Computed values

M06-HF gives RbK4CuAs2 [R-3m] a calculated E<sub>g</sub> (direct) of 5.542 eV.

mTASK gives Bi<sub>4</sub>Se<sub>7</sub>Si [P-3m1, trigonal] (under biaxial strain of -3% in the (0001) plane) a calculated E<sub>g</sub> (direct) of 1.131 eV.

TASK predicts that AuClS<sub>2</sub> [C222<sub>1</sub>, orthorhombic] (-1% axial strain in the [100] direction) has a calculated E<sub>g</sub> (direct) of 1.654 eV.

revM06 gives NaLa2TaO6 [P21/c] (+2.4% biaxial strain in the (100) plane) a calculated E<sub>g</sub> (direct) of 7.775 eV.

M11 predicts that the potassium sodium niobium oxide K<sub>3</sub>NaNb<sub>4</sub>O<sub>12</sub> [Im-3m, cubic] (under biaxial strain of -2.4% in the (111) plane) has a calculated E<sub>g</sub> (direct) of 8.348 eV.

HSE06+D3 gives C<sub>6</sub>HCl<sub>2</sub>N<sub>3</sub>O<sub>6</sub> [C2, monoclinic] (under 1.5 GPa) a calculated E<sub>g</sub> (direct) of 3.849 eV.

hybrid DFT (HSE06) gives Ge<sub>3</sub>O<sub>8</sub>Sn<sub>2</sub> [C2/m, monoclinic] (cell parameters taken from Zn<sub>2</sub>Ge<sub>3</sub>O<sub>8</sub>) a calculated E<sub>g</sub> (direct) of 2.851 eV.

DD-RSH-CAM gives Ruddlesden-Popper Ba2ZrO4 [I4/mmm] (+4.5% shear strain between [001] and [100]) a calculated E<sub>g</sub> (direct) of 6.029 eV.

r2SCAN+D3(BJ) gives C<sub>2</sub>H<sub>6</sub>IBi [Pbca, orthorhombic] a calculated E<sub>g</sub> (direct) of 3.033 eV.

hybrid DFT (HSE06) gives the magnesium aluminum telluride MgAl<sub>2</sub>Te<sub>4</sub> [Ama2, orthorhombic] (cell parameters taken from MgGa<sub>2</sub>Te<sub>4</sub>) a calculated E<sub>g</sub> (direct) of 1.756 eV.

RS-DDH gives C<sub>7</sub>H<sub>11</sub>NO<sub>5</sub> [P-1, triclinic] (-1% axial strain in the [010] direction) a calculated E<sub>g</sub> (direct) of 5.559 eV.

DSH gives LiNbO3-type O<sub>3</sub>SnZn [R3c, rhombohedral] (uniaxially strained by +3.6% along [1-100], zero transverse strain) a calculated E<sub>g</sub> (direct) of 3.658 eV. Measurements on unstrained O3SnZn (R3c) find a band gap of 3.4 eV.

MS2 gives YRhH6 [R-3m] (-3% uniaxial strain along [0001], other dimensions held) a calculated E<sub>g</sub> (direct) of 2.741 eV.

rev-vdW-DF2 predicts that SnH4 [I-43m] has a calculated E<sub>g</sub> (direct) of 5.591 eV.

r2SCAN+rVV10 predicts that the niobium oxide Nb<sub>2</sub>O<sub>5</sub> [P-1, triclinic] (under 4 GPa) has a calculated E<sub>g</sub> (direct) of 3.383 eV. When Nb2O5 (orthorhombic, Pbam) at ambient pressure is measured, the band gap is 3.5 eV.

DD-r2SCANH gives InS [P63/mmc] (at 2 GPa) a calculated E<sub>g</sub> (direct) of 2.103 eV. In the lab, InS (Pnnm) at ambient pressure shows a smallest direct gap of 2.45 eV (single crystal, 290 K, electroreflectance).